| crystal | symmetry | method | result | experiment |
|---|---|---|---|---|
| Cu2SiF8 | C2/m | r²SCAN+U+rVV10 | theoretical least direct gap 3.31 eV | - |
| In3AlP4 | I-42m | HSE06 hybrid DFT | theoretical least direct gap 1.99 eV | In3AlP4 (alloy, P63mc): band gap 2.05 eV (nanostructure, 300 K, cathodoluminescence) |
| LuOF | F-43m, #216 | r2SCAN meta-GGA | theoretical least direct gap 6.13 eV | - |
| 2H-NaTaS<sub>2</sub> | - | r2SCAN meta-GGA | theoretical least direct gap 1.59 eV | - |
| TlCuIn2Te4 | I-4 | HSE06 hybrid DFT | theoretical least direct gap 1.09 eV | - |
| TaVO<sub>5</sub> | Pnma, #62 | r²SCAN+D4 | theoretical least direct gap 2.59 eV | - |
| YGaTe<sub>2</sub> | R-3m, #166 | HSE06 hybrid DFT | theoretical least direct gap 1.32 eV; theoretical band gap with spin-orbit coupling 0.13 eV | - |
| AgAu2NbTe4 | P-42m | HSE06 hybrid DFT | theoretical least direct gap 1.76 eV | - |
| NaAlAs<sub>4</sub> | Pnma, #62 | HSE06 hybrid DFT | theoretical least direct gap 0.78 eV | - |
| Ag<sub>2</sub>ZnSnS<sub>4</sub> | C222<sub>1</sub>, #20 | HSE06 hybrid DFT | theoretical least direct gap 1.78 eV | - |
| CuAuGaAlTe4 | I-4 | HSE06 hybrid DFT | theoretical least direct gap 1.18 eV | - |
| GeF<sub>2</sub> | P2<sub>1</sub>2<sub>1</sub>2<sub>1</sub>, #19 | HSE06 hybrid DFT | theoretical least direct gap 5.56 eV | - |
| palmierite-type Ba<sub>3</sub>Nb<sub>2</sub>O<sub>8</sub> | R-3m, #166 | HSE06 hybrid DFT | theoretical least direct gap 6.22 eV | - |
| Cs3In13As10 | R3m | HSE06 hybrid DFT | theoretical least direct gap 0.67 eV | - |
| NiO<sub>2</sub> | Fd-3m, #227 | r²SCANh | theoretical least direct gap 2.61 eV; density 5.10 g/cm³; energy above competing phases 148 meV/atom | - |
| Cs<sub>3</sub>AsTe<sub>3</sub> | P2<sub>1</sub>3, #198 | HSE06 hybrid DFT | theoretical least direct gap 2.23 eV | - |